DFT results

HSE06 predicts that Pt₁₀PbGe in Pmmm (lattice parameters set to Pt₁₀SnPb values) has a theoretical Eg of 0.0 eV.

PBEsol gives Sr₃ZnO₄ in Pm-3m a min. optical phonon freq. at Γ (imag. as negative) of -257.6 1/cm.

PBEsol predicts that Pt₆GeSi₂ in Fmmm ((001) plane strained biaxially by +1.6%, remaining dimensions unchanged) has a D(E) averaged from about 0.2 eV below to about 0.2 eV above EF of 0.263 states/eV per atom, an energy relative to the unstrained structure of 11.86 meV/atom and a mean biaxial stress (tension positive) of 7.475 GPa.

PBEsol gives L12 Mn₃Ge (-0.8% equibiaxial strain in (111)) a D(E) averaged from about 0.2 eV below to about 0.2 eV above EF of 1.104 states/eV per atom, a mean Fermi speed of 1.873 10⁵ m/s, a degree of spin polarisation around EF of 63.85 %, a largest on-site spin moment of 1.656 μB, an energy relative to the unstrained structure of 2.407 meV/atom and a mean biaxial stress (tension positive) of -3.945 GPa. As measured, unstrained Mn3Ge (Pm-3m) has an ordered moment of 0.87 μB (powder, for Mn, saturation magnetisation per Mn).

HSE06+BSE gives CaTeF₆ in C2/m a median energy of optical transitions of 8.364 eV.

LDA gives VSTe in I2₁2₁2₁ a formation energy of -0.3 eV per atom.

LDA gives lithium thioantimonite (Li₃SbS₃) in R-3 (+1% equibiaxial strain in (0001)) (remark: doubtful) a conduction-band effective mass of 1.27 m_e.

PET-OMat-S (machine-learned potential) predicts that Mn5Co2Ni5 in C2/m has a min. optical phonon freq. at Γ (imag. as negative) of 143.4 1/cm.

r2SCAN predicts that Gd₂Rh₃Al in R-3m has a D(E) averaged from about 0.2 eV below to about 0.2 eV above EF of 0.419 states/eV per atom, a degree of spin polarisation around EF of 12.00 % and a largest on-site spin moment of 7.126 μB.

PBEsol gives GeHfO3 in R3m an εs of 15.

PBEsol predicts that CaPb₃ in Pm-3m ((001) plane strained biaxially by -3%, remaining dimensions unchanged) has a min. optical phonon freq. at Γ (imag. as negative) of 52.65 1/cm.

PBEsol gives ZrWO4 in I41/amd (remark: without LO-TO splitting) a highest optical phonon frequency at Γ of 612 1/cm.

MACE-MPA-0 (machine-learned potential) predicts that Na₂CdGeSe₃Te in Cm has a min. optical phonon freq. at Γ (imag. as negative) of 41.69 1/cm.

SCAN gives LaYMgAl in P4mm (on the lattice of LaYAgAl) (remark: doubtful) a mean Fermi speed of 2.472 10⁵ m/s.

PBEsol+DMFT predicts that Ni₂Se₃ in R-3 has a largest long-lived d-shell local moment in the paramagnetic state of 0.151 μB, a maximum instantaneous local moment of a d shell of 1.089 μB and a m*/m_band of 1.245.

rVV10 predicts that C₄H₁₂F₄O₂Se₂Sn₂ in P-1 has a directionally averaged hole effective mass (harmonic mean) of 2.606 m_e, a VRH shear modulus G of 7.48 GPa, an aggregate Young's modulus Y (VRH) of 19.30 GPa and a Poisson's ratio (Voigt–Reuss–Hill average) of 0.290.